crystal	symmetry	case	method	remark	result	experiment
GaZn2Se3I	P1	-	the study of doping limits (r²SCAN+rVV10, against HSE06's band edges)	-	p-type doping limit above the VBM 0.72 eV; depth of the n-type pinning level below the bottom of the conduction band 0.88 eV; lower of the n-type and p-type doping limits 0.72 eV	-
BeMg2F6	P-31m	(21-30) surface	DFT (r2SCAN)	-	specific surface energy 0.30 J m⁻²	-
KSiBO4	P63	-	DFT (r2SCAN)	-	magnetization M 0.00 μB/atom	-
CaPd5	P4/mmm	-	DFT (r2SCAN)	-	density ρ 9.71 g/cc; decomposition energy ΔE_d (compound minus competing phases) 45 meV per atom; cohesion energy 4.10 eV per atom; DOS at E_F 1.00 per eV per atom	-
Rb2PtF6 (rubidium hexafluoroplatinate(IV))	P-3m1	-	DD-r²SCANH with spin-orbit coupling	-	smallest vertical gap relative to the band gap E_g, both from DD-r2SCANH 0.00 eV	-
Sn2BaN2	P-3m1	-	r²SCAN+rVV10	-	ΔE_f -0.21 eV per atom	-
ZnRuCaH6	F-43m	-	DFT (PBEsol)	-	density ρ 4.62 g/cc	-
WS2 doped to 10^19.8 cm⁻³ with tantalum and grown at 1100 °C with the anion chemical potential a fraction 0.3 of the way from the anion-poor to the anion-rich limit	-	-	HSE06 defect energies with mass action	in holes, at the solubility limit	log₁₀(doping limit/cm⁻³) 20.75	-
SrSnAs2	I4/mcm	-	r²SCANh	-	magnetization M 0.00 μB/atom	-
TaS2Br2	P-1	(0 0 1) surface	r²SCAN+rVV10	-	semilocal ionisation potential IP = E_vac − E_V 5.48 eV; electron affinity (semilocal DFT) 3.80 eV	-
D022 VNi3	I4/mmm	-	DFT (r2SCAN)	-	average vacancy-set energy 1.78 eV	-
sulvanite-type copper tantalum sulfide	P-43m	-	DFT (r2SCAN)	-	volume per atom 20.7 Å3/atom	-
hexagonal molybdenum monophosphide	-	-	DFT (PBE)	-	volume per atom 14.5 Å3/atom	volume 14.35 Å³/atom (diffraction)
CaHPO4 (DCPA)	Cc	-	DFT (r2SCAN)	-	decomposition energy ΔE_d (compound minus competing phases) 36 meV per atom	-
layered alpha-lithium aluminium oxide	-	-	G₀W₀@r²SCAN	-	energy of the minimum direct gap above E_g in r²SCAN-based G₀W₀ 0.11 eV	-
Ir3Si	I4/mcm	compare: mixture	PBEsol against the same mixture	-	formation energy with respect to competing phases (PBEsol) -2 meV per atom	-
Si2O3S	Ima2	-	DD-r²SCANH	-	computed band gap 8.14 eV	-
NaSbF6 (sodium antimony hexafluoride)	Fm-3m	-	DFT (r2SCAN)	-	density ρ 2.97 g/cc; decomposition energy ΔE_d (compound minus competing phases) 5 meV per atom	-
Ir2ScSi2	I4/mmm	-	DFT (r2SCAN)	-	volume per atom 15.6 Å3/atom	-
Ac2O2Te	I4/mmm	-	r²SCAN+rVV10	-	volume per atom 24.3 Å3/atom	-
MgCs2F4	Pnma	-	DFT (r2SCAN)	-	magnetization M 0.00 μB/atom	-
HF + O=C(O)C(F)F (275 °C, 15000 Pa)	-	-	PBE-D3	the pressure is the additive's, beside 1,000 Pa of HF	fraction of the nitride etch rate due to the additive 0.78; additive-assisted transition-state energy on oxide 0.01 eV; log10 of the nitride etching rate in nm min⁻¹ 0.27; decimal logarithm of the selectivity in favour of nitride 3.33	-
Cu3Mn4As4	Pm	-	DFT (r2SCAN)	-	volume per atom 15.9 Å3/atom	-
Cu4Zr3Ge4	Immm	(1 2 1) surface	DFT (r2SCAN)	-	r2SCAN E_ads(NH3, molecular) -1.30 eV	-
AuGaO2	R-3m	(01-15) surface	r²SCAN+rVV10	-	work function φ 5.16 eV	-
BiCd2O6P	Pna21	-	DFT (r2SCAN)	without LO-TO splitting	top zone-centre optical mode 1091 cm^-1	-
Mo2NaK3O8	C2/c	-	DFT (r2SCAN)	-	volume per atom 16.9 Å3/atom	volume 17.14 Å³/atom (290 K, diffraction)
RbYSeO3Cl2	P-1	-	DFT (r2SCAN)	-	magnetization M 0.00 μB/atom	-
AgAcO2	R-3m	-	DFT (r2SCAN)	-	magnetization M 0.00 μB/atom	-
PbMgC2O6	R32	-	DFT (r2SCAN)	-	volume per atom 11.7 Å3/atom	-
β-lithium metagallate	-	-	r²SCAN+rVV10, averaged at 300 K	-	mean hole effective mass m_h* 1.88 m0	-
diamond cubic elemental silicon	-	(1 0 0) surface	DFT (r2SCAN)	-	ionisation energy 5.12 eV	ionisation energy 5.3 eV (diamond, single crystal, (100) face, clean 2x1 reconstructed surface)